Calculated properties

AM05 gives a (100)-oriented film of VO2 (about 9 Å thick, with S for the outermost O) a vacuum work function of 5.7 eV.

HSEsol gives Br_O (2-fold site) in K3NaCr2O8 (No. 164) (12.5% Br) (remark: doubtful) a calculated largest Eg near the Fermi energy of 2.159 eV.

DFT-PBE predicts that Cu3Sn (No. 194) has a volume per atom of 15 A^3/atom. In experiments on Cu3Sn (Cmcm), the volume is 14.29 Å³/atom (293 K, diffraction).

rSCAN gives cubic BN (remark: doubtful: it includes the strain energy of another functional's geometry) a ΔHf of -1.4 eV atom⁻¹. Experiment gives BN (F-43m) a formation enthalpy of -266.9 kJ/mol (powder, 298.15 K, fluorine bomb calorimetry).

DFT-PBE predicts that a V2WGe6(001) slab (No. 21) (13.3 Å film) has a N(E) within ~0.2 eV of EF of 0.794 states/eV per atom.

DFT-r2SCAN gives the (11-20) surface of CoRu (R-3m) (7.7 Å film) a net spin moment of 1.1 μB/atom.

DFT-PBEsol gives Hf_Sc in a sheet of Sc2Ge2S5 (25% Hf) (remark: doubtful) a thickness between the outermost atoms of 12.40 Å, an average of the 6 shortest interatomic distances from the doping site of 2.567 Å and a relative change in area per atom of -2.414 %.

MACE-MPA-0 (machine-learned potential) predicts that V_In^0 in In2AlAs3 (No. 8) (30-atom cell, from the pure elements) has an energy of formation of 2.2 eV.

DFT-r2SCAN predicts that NaCl-type LiH has a static dielectric constant κ of 14. Experiment gives LiH (Fm-3m) a static permittivity of 12.9 (298 K, lithium-7 isotope).

PBE0@PBE predicts that CdPbO2 (P4mm) has a calculated lowest direct bandgap of 3.675 eV.

PBE+D3(BJ) predicts that molybdenum-site vanadium (site 4 of 4) in Mo4S5Te3 (No. 156) (1 in 16) has a ΔE_sub of -0.1 eV.

DFT-PBEsol gives TeSe (P4/mmm) a volume per atom of 26 A^3/atom.

PBE+D3(BJ) gives a sheet of In2TeSe (Cm) (2 layers) (remark: doubtful) a CBM depth below vacuum of 4.3 eV.

PET-OMat-S (machine-learned potential) predicts that Ag10NiPdSn4 (No. 42) has a volume per atom of 19 A^3/atom.

PBE0@PBE predicts that a 2D form of alpha-PtO2 (No. 186) (1 layer) has a CBM depth below vacuum of 4.6 eV.

DFT-PBEsol predicts that Ga5P2As3 (No. 8) has a bulk modulus of 75 GPa.